First-principles data

formula & symmetry & system & theory & remark & result & experimental value \\
\hline
Cr4Fe2Ga6Sm & Immm & - & DFT-PBE & - & cell parameter a 5.015 Å; b-axis lattice constant 8.716 Å; lattice parameter c 8.828 Å & - \\
HfO6Pb2Ti & I4mm & at 5 GPa & DFT (r2SCAN) & - & directional harmonic mean hole mass ⟨1/mh*⟩⁻¹ 0.508 m0 & - \\
galena (PbS) & Fm-3m & - & DFT (r2SCAN) & - & Voigt-Reuss-Hill Poisson ratio ν_VRH 0.265; longitudinal wave velocity of the polycrystalline aggregate 3.686 km/s; transverse elastic wave velocity in the polycrystal 2.084 km/s; Debye temperature from elastic constants 231.0 K & Poisson's ratio = 0.267 (treated as isotropic solid), longitudinal speed of sound = 3450 m/s, or 3.45 km/s (300 K, ultrasonic pulse-echo), transverse speed of sound = 1910 m/s (NaCl type), Debye temperature = 227 K (200 K, calorimetric) \\
AlAs3GaIn & Cm & - & MACE-MPA-0 (machine-learned potential) & - & cell volume per atom 25.5 Å^3/atom & - \\
Ca2N & R-3m & - & DFT-PBEsol & - & cell volume per atom 22.9 Å^3/atom & volume = 24.02 Å³/atom (298 K, diffraction) \\
tetragonal OSn & - & - & SevenNet-0 (machine-learned potential) & doubtful: it includes the strain energy of another functional's geometry & total energy with respect to the Cmc21 structure -109.0 meV atom⁻¹ & - \\
AuF5K2 & Cmcm & - & DFT (LDA) & - & directional harmonic mean hole mass ⟨1/mh*⟩⁻¹ 3.650 m0 & - \\
ZnGeAs2 & R3m & - & DFT-PBEsol & - & DOS within ~0.2 eV of EF 0.179 states/eV per atom; Fermi velocity averaged over the Fermi surface 4.542 10⁵ m/s & - \\
YScN2 & P4/mmm & - & MACE-MPA-0 (machine-learned potential) & without LO-TO splitting & highest-frequency Γ mode without LO–TO splitting 518 cm^-1 & - \\
Ba2Sr3Cr5O15 & P4mm & - & DFT (r2SCAN) & - & largest single-site spin moment (m_max) 2.220 μB & - \\
Ge3N8SiZn4 & P1 & -2.4% uniaxial strain along [010] & DFT (r2SCAN) & - & calculated smallest valence-to-conduction band gap at the same k-point 2.474 eV & - \\
SSe3TeZn5 & Imm2 & +1.6% biaxial strain in the (001) plane, other dimensions held & Stillinger-Weber (force field) & - & strain energy 6.572 meV atom⁻¹; mean in-plane stress (negative in compression) 2.744 GPa & - \\